Q: What does r²SCAN give for Mg4As2S (space group #187)?
A: The ΔH_f is -0.83 eV/atom.

Q: What does GGA-PBE give for Ca2MgPdCu (space group #44)?
A: The mean atomic volume is 23.2 A^3/atom.

Task: estimate the GGA-PBEsol result for Pd8In3Sn (space group #187).
Answer: N(E) within ~0.4 eV of E_F 0.395 states/eV per atom

Q: What does PET-MAD-S 1.6 (machine-learned potential) give for TaNbRu6 (space group P4/mmm) (-1.6% biaxial strain in the (001) plane)?
A: The mean atomic volume is 14.4 A^3/atom.

Q: What does GGA-PBE give for hcp Rh (space group P63/mmc)?
A: The minimum optical phonon frequency ω_min at the Γ point (imaginary modes negative) is 145.9 cm^-1.

Q: What does GGA-PBEsol give for CeYCo6B4 (space group P6/mmm) (+1.5% biaxial strain in the (0001) plane)?
A: The N(E) within ~0.4 eV of E_F is 0.627 states/eV per atom and the mean in-plane stress (negative in compression) is 5.111 GPa.

Q: What does GGA-PBE give for VFeCoNi (space group #47) (remark: doubtful)?
A: The N(E) within ~0.2 eV of E_F is 0.505 states/eV per atom, the ⟨v_F⟩ is 3.100 10⁵ m/s, the DOS spin polarization near E_F is -71.33 % and the maximum local spin moment is 1.934 μ_B.

Task: estimate the GGA-PBE result for GeO2 (space group #12).
Answer: D_calc 5.124 g/cm3, nearest-neighbor distance averaged over all atoms 1.818 angstrom, unit cell dimension a 11.33 angstrom, b 3.738 angstrom, c lattice constant 6.644 angstrom and conventional unit cell angle β 105.5 degrees
Experiment gives GeO2 (rutile structure, P42/mnm) a density of 6.279 g/cm³ (298 K).

Task: estimate the SevenNet-0 (machine-learned potential) result for SrMnPt (space group #74) (remark: not the ground state).
Answer: bulk modulus 70 GPa

Q: What does GGA-PBE give for TiPO4 (space group #63)?
A: The ΔH_f is -2.45 eV/atom.

Q: What does GGA-PBEsol give for 4H-Ag (space group #194)?
A: The mean atomic volume is 16.7 A^3/atom.
Experiment gives Ag (P63/mmc) a volume of 18.04 Å³/atom (diffraction).

Task: estimate the r²SCAN result for ZnMgSeTe (space group #156).
Answer: calculated E_gap 1.00 eV

Q: What does r²SCAN give for Pd2TeSeS2 (space group #7) (+1.2% uniaxial strain along [001])?
A: The mean atomic volume is 23.4 A^3/atom.

Q: What does GGA-PBEsol give for SrCaMg4 (space group P63mc) (-3% biaxial strain in the (0001) plane)?
A: The N(E) within ~0.4 eV of E_F is 0.753 states/eV per atom, the strain energy is 9.855 meV/atom and the mean in-plane stress (negative in compression) is -1.799 GPa.

Q: What does GGA-PBEsol give for CsSb2Se4 (space group #2) (+3% biaxial strain in the (001) plane, other dimensions held)?
A: The CBM effective mass is 0.53 m_0.

Task: estimate the PET-MAD-S 1.6 (machine-learned potential) result for InGaNAs (space group P3m1) (+2.4% biaxial strain in the (0001) plane, other dimensions held).
Answer: strain energy 9.581 meV/atom and mean in-plane stress (negative in compression) 3.249 GPa

Q: What does GGA-PBEsol give for CuAu-I ordered In0.5Ga0.5As (remark: without LO-TO splitting)?
A: The maximum zone-center phonon frequency (no LO-TO splitting) is 237 cm^-1.

Task: estimate the LAK result for PbGe (space group #216).
Answer: N(E) within ~0.2 eV of E_F 0.168 states/eV per atom and ⟨v_F⟩ 7.470 10⁵ m/s

Q: What does GFN1-xTB (tight binding) give for SiGe3C4 (space group P-43m) (+1% uniaxial strain along [001])?
A: The calculated smallest valence-to-conduction band gap at the same k-point is 2.932 eV.

Task: estimate the BLYP result for CuZn3O4 (space group #156).
Answer: DOS at E_F 0.439 states/eV per atom, DOS spin polarization near E_F -23.05 % and maximum local spin moment 0.115 μ_B

Q: What does HSE06@PBE give for a nanosheet of ordered PbS0.5Se0.5?
A: The calculated smallest valence-to-conduction band gap at the same k-point is 1.701 eV.

Q: What does GGA-PBE give for fcc Ni?
A: The nearest-neighbor distance averaged over all atoms is 2.487 angstrom, the unit cell dimension a is 3.517 angstrom and the average Ni-site bond length (12 nearest neighbors) is 2.487 angstrom.
In experiments on Ni (Fm-3m), a = 3.524 Å (fcc).

Q: What does GGA-PBE give for Sr3CuFe2O6 (space group #123) (+2.25% uniaxial strain along [100])?
A: The mean atomic volume is 13.9 A^3/atom.

Q: What does PBE+D3(BJ) give for NbWS4 (space group P-3m1) (-0.75% biaxial strain in the (0001) plane)?
A: The mean atomic volume is 17.8 A^3/atom.

Q: What does PET-MAD-S 1.6 (machine-learned potential) give for Sb4GaVSe10 (space group Cm)?
A: The bulk modulus is 16 GPa.

Task: estimate the r²SCAN result for dolomite CaMgC2O6 (space group R-3) (remark: doubtful).
Answer: harmonic average of the effective mass of holes over crystal directions 4.125 m_0

Task: estimate the LDA result for MnFe3 (space group Cmmm).
Answer: calculated E_gap 0.00 eV

Task: estimate the PBE+D4 result for AgBiCl4 (space group #12) (remark: doubtful).
Answer: harmonic average of the effective mass of holes over crystal directions 1.968 m_0

Q: What does HSE give for WMo4S10 (space group Cm) (+3% biaxial strain in the (100) plane)?
A: The calculated smallest valence-to-conduction band gap at the same k-point is 1.902 eV.
In experiments on Mo0.8W0.2S2 (alloy, P63/mmc), the optical gap is 1.82 eV (monolayer, PL emission energy, photoluminescence).

Q: What does MACE-MPA-0 (machine-learned potential) give for Ga2NAs (space group P3m1) (-1% uniaxial strain along [11-20])?
A: The strain energy is 0.381 meV/atom and the uniaxial tensile stress (negative in compression) is -0.691 GPa.

Q: What does GGA-PBEsol give for Fe2PtNi (space group #123)?
A: The unit cell dimension a is 3.632 angstrom, the c lattice constant is 3.679 angstrom, the D_calc is 12.51 g/cm3 and the nearest-neighbor distance averaged over all atoms is 2.568 angstrom.

Task: estimate the PET-OMAD-S (machine-learned potential) result for CuSe (space group #131).
Answer: mean atomic volume 20.1 A^3/atom
In experiments on CuSe (P63/mmc), the volume is 19.31 Å³/atom (diffraction).